First-principles data

ScAlGaN3 (C2/c) | PBE | mean atomic volume 10.0 Å³/atom
monoclinic MgZnO2 (C2/m) | PBE | mean atomic volume 9.9 Å³/atom
cubic Mg3NiO4 (Pm-3m) | PET-OMat-S (machine-learned potential) (remark: not the ground state) | mean atomic volume 9.6 Å³/atom
cubic FeCo8Se8 (Fm-3m) | PET-OMat-S (machine-learned potential) | mean atomic volume 16.2 Å³/atom
cubic SnS2 (Fd-3m) | PBEsol | mean atomic volume 23.1 Å³/atom
B1 ZrN | PBE | mean atomic volume 12.1 Å³/atom; vs experimental value: volume 11.99 Å³/atom (diffraction)
orthorhombic CoFe (Cmmm) | SevenNet-l3i5 (machine-learned potential) | mean atomic volume 11.4 Å³/atom; vs experimental value: CoFe (Pm-3m): volume 11.66 Å³/atom (diffraction)
rhombohedral Mg2HfSnO6 (R3) | PBEsol | mean atomic volume 11.2 Å³/atom
tetragonal Zr2Ni2In (P4/mbm) | PBE | mean atomic volume 17.4 Å³/atom
orthorhombic Sn3GeO8 (Immm) | LDA | mean atomic volume 11.1 Å³/atom
orthorhombic Ba3ZrTiSnO9 (Amm2) | SevenNet-0 (machine-learned potential) | mean atomic volume 14.4 Å³/atom
tetragonal CdZn4Se5 (I-4m2) | SevenNet-l3i5 (machine-learned potential) | mean atomic volume 24.8 Å³/atom
AlB2 (P6/mmm) | SevenNet-0 (machine-learned potential) | mean atomic volume 8.6 Å³/atom
orthorhombic PdNiSi2 (Pmc21) | PBE | mean atomic volume 13.6 Å³/atom
monoclinic Na3ScCl6 (P21/c) | PBE | mean atomic volume 24.6 Å³/atom
TiGeO4 (Cmmm) | PET-MAD-S 1.6 (machine-learned potential) | mean atomic volume 9.9 Å³/atom
rock-salt SrO (Fm-3m) | PBE | mean atomic volume 17.7 Å³/atom; vs experimental value: volume 17.18 Å³/atom (diffraction)
monoclinic AuInSn (C2/m) | r2SCAN | mean atomic volume 23.9 Å³/atom
trigonal Pb3HfZrTiO9 (P3m1) | PBEsol | mean atomic volume 13.6 Å³/atom
diamond-cubic Ge | LDA | mean atomic volume 21.9 Å³/atom; vs experimental value: volume 22.63 Å³/atom (298 K, diffraction)
cubic ZrSb (P213) | PBEsol | mean atomic volume 22.1 Å³/atom
AlBN2 (P3m1) | LDA | mean atomic volume 8.0 Å³/atom
Ge3Sn2SiN8 (Pm) | PBEsol | mean atomic volume 13.2 Å³/atom
trigonal RuIr2 (P-3m1) | PET-OMat-S (machine-learned potential) | mean atomic volume 14.3 Å³/atom